bismuth telluride Bi₂Te₃ (Fmm2, #42); HSE06+D3(BJ); calculated bandgap 0.79 eV; vs observed: Bi2Te3 (rhombohedral tetradymite, R-3m): band gap 0.13 eV (earlier experiments)
CO₂-III, +1.2% strain applied along the [100] axis; HSE06+D3; maximum first-shell bond length around carbon 1.162 angstrom
Zr-Cr-W compound Zr₁₀CrW (P1̄, #2); GGA-PBEsol; E_form 0.08 eV per atom
sodium aluminum gallium fluoride Na₄AlGaF₁₀ (C2/m, #12); rev-vdW-DF2; calculated bandgap 5.79 eV
C4H9NO2Se (P-1), +1% uniaxial strain along [010]; HSE06+D3(BJ); calculated minimum vertical band gap 5.214 eV; mh* (harmonic average over directions) 2.548 m_e
lutetium tantalum sulfide LuTaS₄ (P2/m, #10); r²SCAN+D3(BJ)+SOC; calculated bandgap 0.34 eV
β-SnSe; GLLB-SC; calculated bandgap 0.50 eV; vs observed: SnSe (orthorhombic, Pnma): band gap 0.9 eV
La-Gd-Cd compound LaGd₃Cd₁₂ (P6̄m2, #187); GGA-PBEsol; total magnetic moment per atom 1.37 Bohr magnetons per atom